With HSE06, we obtain for substitutional Se on the S site (Se$_\text{S}$) (next to 4 Mg) in ZnHgMg$_{2}$S$_{4}$ in R3m, rhombohedral (with 25% selenium) a lattice constant a of 4.052 Å, a lattice constant c of 39.94 Å, a mean distance from the doped site to its 4 nearest neighbours of 2.541 Å and a change in volume per atom of 3.855 %.
Calculations on a (100) slab of GaIn$_{2}$As$_{3}$ in Cmc2$_{1}$, orthorhombic (thickness t = 8.2 Å) with HSE06 yield an electron affinity of 3.67 eV.
With LDA, we obtain for substitutional Ga on the Ge site (Ga$_\text{Ge}$) in Bi$_{2}$Ge$_{3}$O$_{9}$ in P6$_{3}$/m, hexagonal (1 in every 6 substituted) (remark: doubtful) a net spin moment of the cell of 0.374 μB and a largest spin moment on one atom of 0.033 μB.
With PBEsol, we obtain for Au$_{4}$Nb in I4/m, tetragonal a bulk modulus of 190 GPa.
Calculations on a neutral Si vacancy (V$_\text{Si}$) (site 2 of 4) in Ge$_{5}$Si$_{4}$C in Imm2, orthorhombic (50-atom supercell) with PBEsol yield a density of states within about 0.4 eV of the Fermi level of 0.135 states/eV per atom.
With HSE06, we obtain for a (110) slab of Al$_{3}$Ni$_{2}$Pd in P4/mmm, tetragonal (thickness t = 4.1 Å) a work function of 4.82 eV.
With r²SCAN+rVV10, we obtain for a (001) slab of zinc metasilicate in Pnma, orthorhombic (thickness t = 9.6 Å) a surface energy of 1.63 J/m2.
With r2SCAN, we obtain for substitutional Ta on the Mo site (Ta$_\text{Mo}$) in MoSnO$_{4}$ in I4$_{1}$md, tetragonal (1 in every 4 substituted) (remark: not the ground state; doubtful: the average over energy may be far from the value at the Fermi level itself, and can even change the other way) a density of states within about 0.4 eV of the Fermi level of 0.129 states/eV per atom.
With r2SCAN, we obtain for a (11-20) slab of PdCoGe$_{2}$Si$_{2}$ in R3m, rhombohedral (thickness t = 7.9 Å) a surface energy of 1.15 J/m2.
Calculations on Cr3CoTe8 in C2/m with r²SCAN+rVV10 yield a volume of 25.2 Å³/atom.
With LDA, we obtain for substitutional Pb on the In site (Pb$_\text{In}$) (site 3 of 4) in BiIn$_{4}$Ag in Pm, monoclinic (with 25% lead) a density of states within about 0.4 eV of the Fermi level of 0.442 states/eV per atom.
With r2SCAN, we obtain for Os$_{6}$WCr in P-3m1, trigonal a density of states within about 0.4 eV of the Fermi level of 0.774 states/eV per atom.
Experiment gives InS (Pnnm) a band gap of 1.9 eV (single crystal, 300 K, optical measurements). Calculations on InS in P-1 with DD-RSH-CAM yield a calculated band gap of 1.95 eV.
Calculations on a (100) slab of Sr$_{4}$SbBr$_{5}$ in C2/m, monoclinic (thickness t = 9.2 Å) with sX-LDA (remark: doubtful: it includes the strain energy of another functional's geometry) yield a surface energy of 0.19 J/m2.
Calculations on substitutional As on the Si site (As$_\text{Si}$) (next to 2 Co and 2 Ni) in NiCo$_{3}$Si$_{8}$ in P4/mmm, tetragonal (1 in every 32 substituted) with PET-MAD-S 1.6 (machine-learned potential) yield a substitution energy of 0.88 eV.
Calculations on substitutional Na on the Ca site (Na$_\text{Ca}$) in AuCaSr$_{2}$ in Cmcm, orthorhombic (1 in every 6 substituted) with LAK (remark: doubtful: it includes the strain energy of another functional's geometry) yield a substitution energy of 0.31 eV.